When stannite silver zinc tin sulfide is calculated with HSE06, the theoretical bandgap is 1.35 eV.
When BaIrSn$_{3}$ (I4mm) is calculated with r2SCAN, for the best-conducting or the mean polarisation (remark: above a zero of ε1 at 0.94 eV that is too damped to count), the energy of the first plasmon for the polarisation of highest conductivity or averaged over polarisations is 12.57 eV.
We ran r²SCAN on AlB2-type lutetium diboride (P6/mmm) and found that its shear modulus of elasticity is 185.1 GPa and its Young's modulus is 415 GPa.
We ran r2SCAN, of the electrons alone, at long wavelengths on Ba3Sr2CaO6 (Pmm2) and found that its n is 1.926 and its optical birefringence is 0.016.
We ran r²SCAN on SrUON$_{2}$ (Imma) (remark: without LO-TO splitting) and found that its highest-frequency Γ mode without LO–TO splitting is 818 cm⁻¹.
When BaPbW$_{2}$O$_{8}$ (I-4) is calculated with HSE06, the theoretical bandgap is 5.00 eV.
When Au$_{3}$Sc$_{2}$InO$_{6}$ (P6$_{3}$/mcm) is calculated with r2SCAN+rVV10, the volume per atom is 14.0 Å³/atom.
We ran r²SCAN on Rb$_{2}$Au$_{3}$Te$_{3}$ (P-62m) and found that its ω$_{log}$ (r2SCAN) is 5.9 meV and its electron–phonon coupling constant times mean square phonon energy in r2SCAN is 31 meV².
When TaSbO$_{4}$ (C2/c) is calculated with r²SCAN, the r2SCAN electronic dielectric constant is 5.38.
We ran PBEsol on gallium oxyhydroxide (R3m) and found that its theoretical minimum vertical gap between the valence and conduction bands is 3.91 eV. Experiment gives GaO(OH) (Pnma) a band gap of 4.9 eV (nanostructure, UV-vis absorption).
We ran r²SCAN on chalcopyrite zinc germanium arsenide and found that its r2SCAN electronic dielectric constant is 13.33.
When Ni$_{4}$BeB$_{4}$ (Immm) is calculated with a learned potential, quasi-harmonic to first order, on a structure that the potential relaxed and DFT didn't, the linear thermal expansion coefficient α$_{c}$ at room temperature calculated with a machine learning interatomic potential is 3.4 ×10⁻⁶ K⁻¹.
When Cs6O2Te (P-31m) is calculated with the Wannier-Mott model (on r2SCAN's masses and permittivity), the Wannier-Mott exciton binding energy is 0.350 eV and the effective Bohr radius of the Mott-Wannier exciton is 5.6 Å.
We ran a learned potential, harmonic, on a structure that the potential relaxed and DFT didn't on Cs$_{3}$BiO$_{4}$ (Pmn2$_{1}$) and found that its lowest Γ-point optical phonon frequency from a machine-learned potential (negative if imaginary) is -18 cm⁻¹, its MLIP highest zone-center phonon frequency without the non-analytical correction is 646 cm⁻¹, its phonon ω$_{min}$ over cell-doubling q (ML potential, < 0 if imaginary) is -27 cm⁻¹, its largest imaginary phonon frequency from a machine-learning potential (given as negative, 0 if none) is -27 cm⁻¹ and its highest phonon wavenumber calculated with a machine-learning force field is 657 cm⁻¹.
When Na2NiP2 (Cmcm) is calculated with r2SCAN+rVV10, the ε$_{s}$ is 19.7.
When K$_{2}$AgSb (Cmcm) is calculated with r²SCAN, the electron effective mass is 0.42 mₑ.